Calculated properties

HfZr7O12S4 (P21) by r²SCAN → lattice thermal conductivity in its best direction at 300 K by the Boltzmann equation in r2SCAN 7.95 W/(m K)
Mn5Ti3Ge2O20 (P2/m) by r2SCAN+U → calculated least direct gap 1.22 eV
NOF3 (Pa-3), (100) facet by r²SCAN → surface energy 0.0 J/m2
Na4ZnO3 (Cc) by r²SCAN → static dielectric constant 9
Tl2Si2O5 (Pbcn), start: r²SCAN, carriers: holes by G0W0@r2SCAN → hole mass by G0W0, in the lightest direction 0.63 mₑ, hole mass by G0W0, in the heaviest direction 4.46 mₑ, assured density-of-states mass of the holes by G0W0 1.18 mₑ, complexity factor of the holes by G0W0 1.3, assured complexity factor of the holes by G0W0 1.3
Sc2H2S (P63/mmc), (20-21) facet by r²SCAN → surface energy 1.3 J/m2
V2CrFe (Fm-3m) by PBEsol → magnetic moment 0.0 μB/atom
B19 MoRh by r²SCAN → magnetic moment 0.0 μB/atom
Sc7O8 (Fm-3m), spin-orbit: if heavy by r²SCAN → logarithmic mean energy of the phonons that couple in r2SCAN, with any correction for spin-orbit coupling 32.6 meV, London penetration depth without defects in r2SCAN, with any correction for spin-orbit coupling 53 nm, coherence length without defects 120 nm, spread of the superconducting gap over the Fermi surface in r2SCAN, with any correction for spin-orbit coupling 35 %, product of λ and the phonons' mean square energy in r2SCAN, with any correction for spin-orbit coupling 753 meV²
HfTiAlN (P63mc) by PBEsol → magnetic moment 0.0 μB/atom
YVB4 (P6/mmm), (11-22) surface by r²SCAN → surface energy 2.4 J/m2
RhSnSbO6 (Cmmm) by DD-r2SCANH with spin-orbit coupling → excess of the least direct gap over the band gap by DD-r2SCANH 0.00 eV
spinel ZnAl2S4 by HSE06 → calculated least direct gap 3.47 eV
Li2Cu5S5 (C2), pH: 7 by a Pourbaix diagram (r2SCAN, with tabulated energies of ions and oxides) → driving force to decompose in water at pH 7 and 0.2 V 0.20 eV per atom, share of its atoms other than O and H that dissolve or leave as gas at pH 7 and 0.2 V 31 %, volume of the solids with oxygen that it turns into at pH 7 and 0.2 V, over its own 0.0
Li2PbTeO6 (R3) by r2SCAN+rVV10 → shear modulus 76 GPa, Young's modulus 189 GPa
SO2Cl2 (Fdd2), (311) surface by r2SCAN+rVV10 → surface energy 0.1 J/m2